DFT results

According to HSE12s, ordered LaSn<sub>0.25</sub>Ge<sub>0.75</sub> (Cm) has a theoretical VBM–CBM gap of 0.00 eV.
At the hybrid DFT (HSE06) level, Si<sub>6</sub>Sn<sub>2</sub>CGe<sub>3</sub> (Fmm2) shows a theoretical VBM–CBM gap of 0.38 eV.
According to N12, Ra<sub>3</sub>Sr<sub>2</sub>CaSe<sub>3</sub>Te<sub>3</sub> (Cm) has a theoretical VBM–CBM gap of 1.77 eV.
According to DD-RSH-CAM, CaMgSe<sub>2</sub> (R-3m) has a theoretical VBM–CBM gap of 3.81 eV.
At the hybrid DFT (HSE06) level, Pb<sub>3</sub>Ge<sub>4</sub> (R-3m) (on the lattice of Sn3Ge4) shows a theoretical VBM–CBM gap of 0.00 eV.
At the SOGGA level, ordered Si<sub>2.5</sub>Ge<sub>1.5</sub>C (Cm) shows a theoretical VBM–CBM gap of 0.00 eV.
According to DFT (PBEsol), ordered Sn<sub>0.5</sub>Si<sub>1.5</sub>GeN<sub>4</sub> (Pm) has a theoretical VBM–CBM gap of 2.50 eV.
At the hybrid DFT (HSE06) level, ordered Ga<sub>0.5</sub>Al<sub>0.5</sub>P<sub>0.75</sub>Sb<sub>0.25</sub> (R3m) (+2.25% shear strain between [0001] and [1-100]) shows a theoretical VBM–CBM gap of 0.86 eV.
According to r2SCAN+D3(BJ), LaIBr<sub>2</sub> (Cmc2<sub>1</sub>) (+1% uniaxial strain along [100]) has a theoretical VBM–CBM gap of 3.00 eV.
According to r2SCAN+SOC, Ti<sub>3</sub>TaN (Pm-3m) has a theoretical VBM–CBM gap of 0.00 eV.
According to hybrid DFT (HSE06), SrLaO<sub>4</sub> (Cm) (+2.25% biaxial strain in the (100) plane, other dimensions held) has a theoretical VBM–CBM gap of 0.00 eV.
According to BLYP, HfPdCuSn (F-43m) has a theoretical VBM–CBM gap of 0.00 eV.
When unstrained InGaZnO4 (R-3m) is measured, the band gap is 3.5 eV (single crystal). At the DFT-LDA level, InGaZnO<sub>4</sub> (R3m) (+2% uniaxial strain along [0001]) shows a theoretical VBM–CBM gap of 1.15 eV.
According to DD-RSH-CAM, NiSiO<sub>3</sub> (R-3) (-2.25% uniaxial strain along [0001]) has a theoretical VBM–CBM gap of 7.86 eV.
At the r2SCAN+SOC level, CSi<sub>3</sub> (Pmn2<sub>1</sub>) shows a theoretical VBM–CBM gap of 0.00 eV.
At the hybrid DFT (HSE06) level, ordered Sc<sub>0.75</sub>Al<sub>0.25</sub>N (I4/mmm) (at 2.5 GPa) shows a theoretical VBM–CBM gap of 1.38 eV.
According to DSH, ordered CsK<sub>1.5</sub>Na<sub>0.5</sub>H<sub>2</sub>F (C2) has a theoretical VBM–CBM gap of 6.24 eV.
At the hybrid DFT (HSE06) level, ScBiS<sub>3</sub> (R3c) (+1.6% uniaxial strain along [1-100]) shows a theoretical VBM–CBM gap of 2.47 eV.
Experimentally, unstrained Sn (I41/amd) has a band gap of 0 eV (a metal, no gap). At the DFT (r2SCAN) level, white tin (Sn) (-3.6% uniaxial strain along [100]) shows a theoretical VBM–CBM gap of 0.00 eV.
According to hybrid DFT (HSE06), MgMoN<sub>2</sub> (P6<sub>3</sub>/mmc) (+3% biaxial strain in the (0001) plane) has a theoretical VBM–CBM gap of 0.68 eV.
At the DFT (r2SCAN) level, BeCd<sub>3</sub>S<sub>4</sub> (I-42m) (on the lattice of BeCd3Se4) shows a theoretical VBM–CBM gap of 1.73 eV.
At the DFT (PBEsol) level, Ti<sub>2</sub>Cu (I4/mmm) shows a theoretical VBM–CBM gap of 0.00 eV.
According to WC, Ti<sub>3</sub>Cu (Pm-3n) has a theoretical VBM–CBM gap of 0.00 eV.
At the HISS level, Zr<sub>6</sub>GaSi (Pm-3) (on the lattice of Nb6GaSi) shows a theoretical VBM–CBM gap of 0.00 eV.
At the mTASK level, SrLa2ZrO6 (R-3) shows a theoretical VBM–CBM gap of 5.67 eV.
According to DD-RSH-CAM, CdIn2SiO6 (R3) has a theoretical VBM–CBM gap of 4.33 eV.
At the hybrid DFT (HSE06) level, MgHg2Zn3S6 (P3m1) (at 1 GPa) shows a theoretical VBM–CBM gap of 1.88 eV.
According to DFT-LDA, Ga<sub>3</sub>Al<sub>4</sub>Sb<sub>7</sub> (I-4m2) has a theoretical VBM–CBM gap of 0.54 eV.
Experiment gives Ba2Cu2Cd2S5 (C2/m) a band gap of 2.21 eV (UV-vis diffuse reflectance). At the r2SCAN+rVV10 level, Ba<sub>2</sub>Cu<sub>2</sub>Cd<sub>2</sub>S<sub>5</sub> (C2/m) shows a theoretical VBM–CBM gap of 1.55 eV.
According to revTPSS, Rh4AgLi (Pmmm) (+3.6% shear strain between [010] and [001]) has a theoretical VBM–CBM gap of 0.00 eV.
Experiment gives unstrained WO3 (phase not stated) a band gap of 2.7 eV (indirect, approximate). At the DFT-LDA level, WO<sub>3</sub> (Pbcn) (+1% uniaxial strain along [100]) shows a theoretical VBM–CBM gap of 1.52 eV.
At the hybrid DFT (HSE06) level, ordered Rb<sub>2</sub>PdAs<sub>0.5</sub>P<sub>1.5</sub> (Pm) shows a theoretical VBM–CBM gap of 1.73 eV.